Simulation summary

Cu2MnIn (Fm-3m) by DFT (r2SCAN) => unit cell dimension a 6.171 Å; vs experimental value: a = 6.187 Å (Cu2MnAl type)
niobium metal (Nb) by hybrid DFT (HSE06) => unit cell dimension a 3.296 Å; vs experimental value: a = 3.3 Å (body-centred cubic, 300 K, X-ray diffraction)
monoclinic Ba1 Ga2 Ge2 O8 (P21/c) by r2SCAN+D4 => unit cell dimension a 8.794 Å, b 9.920 Å, c-axis lattice parameter 9.287 Å, crystallographic angle β 90.28 deg
tetragonal dilithium tetraborate (Li2B4O7) (I41cd) by rVV10 => unit cell dimension a 9.503 Å, c-axis lattice parameter 10.413 Å; vs experimental value: a = 9.47, c = 10.26 Å (tetragonal)
cotunnite-type strontium dihydride (Pnma) by vdW-DF2 => unit cell dimension a 6.465 Å, b 3.880 Å, c-axis lattice parameter 7.416 Å; vs experimental value: a = 6.361, b = 3.857, c = 7.303 Å (293 K, diffraction, on the paper's own axes)
CsCuZrS3 (Cmcm) by r2SCAN+D4 => unit cell dimension a 3.773 Å, b 15.409 Å, c-axis lattice parameter 9.830 Å; vs experimental value: a = 3.781 Å (single crystal, 293 K, single-crystal X-ray diffraction, on the paper's own axes)
trigonal trimagnesium dibismuthide by HSEsol => unit cell dimension a 4.636 Å, c-axis lattice parameter 7.311 Å; vs experimental value: a = 4.675, c = 7.39 Å (hexagonal)
cubic double perovskite barium yttrium tantalate by revPBE => unit cell dimension a 8.564 Å; vs experimental value: a = 8.435 Å (diffraction)
orthorhombic germanium(IV) sulfide (Fdd2) by PBE0 (remark: it relaxed far from the starting structure) => unit cell dimension a 10.937 Å, b 22.781 Å, c-axis lattice parameter 8.328 Å; vs experimental value: a = 11.66, b = 22.34, c = 6.86 Å (diffraction, on the paper's own axes)
rhombohedral boron subphosphide (B6P) (R-3m) by DFT (PBE) => unit cell dimension a 5.992 Å, c-axis lattice parameter 11.853 Å; vs experimental value: a = 5.992, c = 11.861 Å (rhombohedral, ceramic, hexagonal setting, powder X-ray diffraction)
tetragonal holmium orthophosphate (HoPO4) (I41/amd) by r2SCAN0 => unit cell dimension a 6.830 Å, c-axis lattice parameter 5.967 Å; vs experimental value: a = 6.891, c = 6.031 Å (zircon)
Bi2CdS4 (C2/m) by DFT (r2SCAN) => unit cell dimension a 13.148 Å, c-axis lattice parameter 14.893 Å, crystallographic angle β 115.92 deg; vs experimental value: a = 13.12, b = 3.986, c = 14.623 Å (single crystal, 296.2 K, single-crystal X-ray diffraction, on the paper's own axes)
orthorhombic In1 Na1 O6 Te2 (Pbca) by SCAN => unit cell dimension a 8.256 Å, b 13.615 Å, c-axis lattice parameter 10.640 Å; vs experimental value: a = 8.265, b = 13.568, c = 10.673 Å (298 K, diffraction, on the paper's own axes)
orthorhombic Ba3 Er2 P4 S16 (Pbcn) by r2SCAN0 => unit cell dimension a 19.223 Å, b 10.312 Å, c-axis lattice parameter 12.635 Å; vs experimental value: a = 19.078, b = 10.241, c = 12.568 Å (293 K, diffraction, on the paper's own axes)
RbY(TeO3)2 (Pnma) by RPBE => unit cell dimension a 14.693 Å, b 6.137 Å, c-axis lattice parameter 9.441 Å; vs experimental value: a = 13.728, b = 6.041, c = 8.632 Å (298 K, diffraction, on the paper's own axes)
rhombohedral potassium metaborate (KBO2) (R-3c) by vdW-DF2 => unit cell dimension a 12.926 Å, c-axis lattice parameter 7.331 Å; vs experimental value: a = 12.76, c = 7.34 Å (diffraction)
Tm2S3 (Ia-3) by B3LYP => unit cell dimension a 12.649 Å; vs experimental value: a = 12.449 Å (θ, Mn2O3 type)
CsCl-type ZrIr by DFT (PBEsol) => unit cell dimension a 3.268 Å; vs experimental value: a = 3.318 Å (diffraction)
rock-salt thorium(IV) carbide (Fm-3m) by DFT (PBEsol) => unit cell dimension a 5.298 Å; vs experimental value: a = 5.34 Å (fcc)
cubic strontium difluoride (Fm-3m) by r2SCAN+D4 => unit cell dimension a 5.780 Å; vs experimental value: a = 5.78 Å
chrysoberyl (beryllium aluminum oxide) by r2SCAN+rVV10 => unit cell dimension a 9.385 Å, b 5.464 Å, c-axis lattice parameter 4.416 Å; vs experimental value: a = 9.415 Å (X-ray diffraction, on the paper's own axes)
Na2Mg(CO3)2 (R-3) by PBE+D3 => unit cell dimension a 4.952 Å, c-axis lattice parameter 16.346 Å; vs experimental value: a = 4.942, c = 16.406 Å (eitelite)
α-beryllium dichloride by BLYP (remark: it relaxed far from the starting structure) => unit cell dimension a 9.706 Å, b 17.531 Å, c-axis lattice parameter 5.339 Å; vs experimental value: a = 5.285, b = 9.807, c = 5.227 Å (diffraction, on the paper's own axes)
tetragonal P2 S8 Zn3 (P-4n2) by vdW-DF2 => unit cell dimension a 8.020 Å, c-axis lattice parameter 9.456 Å; vs experimental value: a = 7.823, c = 9.053 Å (diffraction)
witherite (barium carbonate) (Pnma) by DFT (LDA) => unit cell dimension a 6.146 Å, b 5.238 Å, c-axis lattice parameter 8.820 Å; vs experimental value: a = 6.434, b = 5.316, c = 8.906 Å (diffraction, on the paper's own axes)
helvine (Be3Mn4Si3O12S) by PBE+D3 (remark: D3 may have made this false) => unit cell dimension a 8.241 Å; vs experimental value: a = 8.29 Å (helvite, approximate, natural mineral)
rhombohedral rubidium chlorate (RbClO3) (R3m) by AM05 (remark: it relaxed far from the starting structure) => unit cell dimension a 5.985 Å, c-axis lattice parameter 9.646 Å; vs experimental value: a = 6.089, c = 8.174 Å
antifluorite diberyllium carbide by vdW-DF-cx => unit cell dimension a 4.333 Å; vs experimental value: a = 4.33 Å (CaF2 type)
kesterite CZGSe by LAK => unit cell dimension a 5.708 Å, c-axis lattice parameter 11.281 Å; vs experimental value: a = 5.61 Å (X-ray diffraction)
orthorhombic bismuth tetrathiophosphate (BiPS4) (Ibca) by AM05 => unit cell dimension a 11.093 Å, b 10.708 Å, c-axis lattice parameter 19.462 Å; vs experimental value: a = 10.601, b = 11.112, c = 19.661 Å (diffraction, on the paper's own axes)
monoclinic Nb2 O15 Pb2 Se4 (C2/c) by BEEF-vdW => unit cell dimension a 26.987 Å, b 7.242 Å, c-axis lattice parameter 7.934 Å, crystallographic angle β 94.40 deg
HfPtSn (F-43m) by BLYP => unit cell dimension a 6.479 Å; vs experimental value: a = 6.31 Å (diffraction)